DFT results

monoclinic VMgO2 in #12, uniaxially strained by -1% along [100] by DFT-r2SCAN => Γ-point frequency of the computational cell's topmost phonon branch 579.4 cm-1, largest on-site spin moment 2.263 Bohr magnetons, energy relative to the unstrained structure 0.792 meV/atom, uniaxial stress (tension positive) -2.668 GPa
Y6Zn4AlGa in C2/m by r2SCAN+SOC (remark: doubtful: it includes the strain energy of another functional's geometry) => E_f -0.47 eV atom⁻¹
cubic AgAuCaLa in #216 by DFT-r2SCAN => calculated density 7.843 g/cm^3, average nearest-neighbor distance 3.216 Å, lattice parameter a 7.428 Å, mean bond length between the La site and its 8 nearest neighbours 3.216 Å
tetragonal AlCu2Ag in #119 by r2SCAN+SOC => mean atomic volume 13.6 Å^3/atom
rhombohedral BiTlF4 in #166 by DFT-r2SCAN (remark: without LO-TO splitting) => top zone-centre optical mode 414 cm-1
cubic FeCa4 in #221, at the lattice parameters of Ca4Pt by SCAN => magnetic moment 0.48 μB per atom
orthorhombic GeHfO4 in #65 by DFT-HSE06 => calculated smallest direct gap 3.349 eV
rhombohedral copper indium sulfide in #160 by PET-OMat-S+D3(BJ) (machine-learned potential) => mean atomic volume 20.8 Å^3/atom; vs measured: CuInS2 (I-42d): volume 21.22 Å³/atom (diffraction)
orthorhombic NiMnO2 in #65 by SevenNet-0 (machine-learned potential) => lowest optical phonon frequency at Γ (imaginary shown as negative) -114.4 cm-1
rhombohedral AlTi3Zr2 in #166 by DFT-r2SCAN (remark: doubtful) => intraband plasma frequency ωp (E ∥ c) 3.164 eV, ρλ product along [001] 11.10 10⁻¹⁶ Ω m²
rhombohedral cadmium selenide in #160, uniaxially strained by -3% along [1-100] by DFT-HSE06 => calculated smallest direct gap 1.441 eV, energy relative to the unstrained structure 3.688 meV/atom, uniaxial stress (tension positive) -1.317 GPa; vs measured: unstrained CdSe (P63mc): band gap 1.74 eV (300 K)
orthorhombic In4LaCa in #44 by DFT-r2SCAN => lowest optical phonon frequency at Γ (imaginary shown as negative) 34.20 cm-1
hexagonal Nb2TiN3 in #186 by PET-OMAD-S (machine-learned potential) => lowest optical phonon frequency at Γ (imaginary shown as negative) 47.09 cm-1
triclinic AgO2F6 in #2, at p = 1 GPa by DFT (LDA) => calculated E_gap 0.25 eV
Au5Ge in C2/m by DFT-HSE06 (remark: doubtful: it relaxed to a cell whose proportions differ from the given one's by over 8%) => electronic DOS in a window of about ±0.2 eV centered on the Fermi energy 0.267 states/eV per atom
monoclinic Pt2K4SeS3 in #5 by HISS (remark: doubtful: it includes the strain energy of another functional's geometry) => mixing enthalpy with respect to Immm K2PtSe2 and Immm K2PtS2 5.064 meV/atom